How well do first-principles methods describe C11H8N2S (P21)?

Volume. Calculations give 10.14 Å³/atom with r²SCAN+rVV10. Experiment gives 10.68 Å³/atom (150 K, diffraction).